r2SCAN gives Sr3PdCrO6 (space group C2/c) a net magnetization of 0.0 μB per atom. RPBE predicts that alpha-elemental tin (space group Fd-3m, #227) (remark: doubtful) has a density of states within about 0.2 eV of the Fermi energy of 0.071 states/eV per atom. MACE-MPA-0 (machine-learned potential) gives KTlCl2 (space group P-3m1) a bulk modulus K of 16 GPa. PBE+D3(BJ) predicts that ordered TaReS2.5Te1.5 (space group Cm, #8) has a density of states within about 0.4 eV of the Fermi energy of 0.220 states/eV per atom. PET-MAD-S 1.6+D3(BJ) (machine-learned potential) gives Sn3S5Se (space group P3m1, #156) an E_form of -0.6 eV atom⁻¹. PBEsol predicts that low cristobalite (silicon(IV) oxide) (uniaxial strain ∥ [001]: +2%, transverse dimensions constant) (remark: without LO-TO splitting) has an ω_max(Γ) of 1193 cm⁻¹. Experimentally, unstrained SiO2 (P41212) has a highest zone-centre phonon of 1196 cm⁻¹ (powder, infrared spectroscopy). PBEsol predicts that ordered InP0.5As0.25Sb0.25 (space group P-42m, #111) has an E_form of -0.1 eV atom⁻¹. LDA predicts that Sc3AlN (space group Pm-3m) (on the lattice of Sc3InN) has a calculated VBM–CBM gap of 0.0 eV. rSCAN gives In2MnSnTe4 (space group I-42m, #121) (biaxially strained by +1.6% in the (001) plane) a maximum site-projected spin moment of 4.162 Bohr magnetons. LDA gives CsCl-type TlBr (space group Pm-3m) a calculated VBM–CBM gap of 1.3 eV. Experiment gives TlBr (Pm-3m) a band gap of 2.68 eV (cubic, 298 K). PBEsol gives PdCu2In3 (space group R3m) (at 4 GPa) a density of states within about 0.2 eV of the Fermi energy of 0.368 states/eV per atom. r2SCAN predicts that ScAuGe (space group F-43m, #216) has a calculated VBM–CBM gap of 0.4 eV. PBE gives lithium manganese dioxide (LiMnO2) (space group P-1, #2) a maximum first-shell Li–neighbour separation r_max of 2.328 Å. LDA gives CoV2S2Se2 (space group Cm) (-0.5% biaxial strain in the (001) plane) a maximum first-shell V–neighbour separation r_max of 2.796 Å and an ε_zz (z normal to the (001) plane) of 0.322 %. GW (G₀W₀@PBE) predicts that zinc-blende cadmium monosulfide (space group F-43m, #216) (biaxially strained by +0.75% in the (110) plane) has a calculated min. direct gap of 1.871 eV. Measurements on unstrained CdS (sphalerite, F-43m) find a band gap of 2.42 eV (298 K). LAK predicts that CdCu3S4 (space group P3m1, #156) has a density of states within about 0.4 eV of the Fermi energy of 0.671 states/eV per atom. r2SCAN+D3(BJ)-ATM gives ordered Sn0.5Si0.5O2 (space group Cmmm, #65) an atomic volume of 10 Å³/atom. HSE06@PBE predicts that MgSnGe2N4 (space group Cm, #8) (P = 20 GPa) has a calculated VBM–CBM gap of 1.7 eV. PBE gives GeZrN2 (space group R-3m, #166) an elastic stiffness constant C44 of 71.72 GPa, a Voigt-Reuss-Hill Poisson ratio ν_VRH of 0.245, an isotropic aggregate V_P of 6.770 km s⁻¹, a transverse sound velocity v_t of the polycrystalline aggregate of 3.934 km s⁻¹ and a Debye temperature (elastic) of 551.3 K. PET-MAD-S 1.6 (machine-learned potential) predicts that ordered Ga0.25Al0.75N (space group Pm, #6) (ε_[100] = -1%, uniaxial) has a ΔE vs. the undeformed cell of 1.109 meV/atom and a σ_uniaxial (tensile > 0) of -3.307 GPa. r2SCAN predicts that RuPdGe2 (space group Pmn21) (+1.5% biaxial strain in the (100) plane) has a lattice parameter a of 3.184 Å, a b of 5.839 Å, a c of 6.675 Å, a calculated density of 9.439 g/cc, an average nearest-neighbour interatomic distance of 2.489 Å and a minimum distance from Pd to its nearest neighbors of 2.466 Å. PBE gives cubic perovskite calcium ruthenium trioxide (same cell size and shape as SrRuO3) a density of states within about 0.2 eV of the Fermi energy of 0.405 states/eV per atom and a spin polarization near the Fermi level of -11.50 %. LDA predicts that AgHgN (space group P-6m2, #187) has an atomic volume of 18 Å³/atom. PET-OMat-S (machine-learned potential) predicts that lithium tetrathiophosphate (Li3PS4) (space group I-42m, #121) (ε_[110] = -1%, uniaxial) (remark: without LO-TO splitting) has an ω_max(Γ) of 520 cm⁻¹.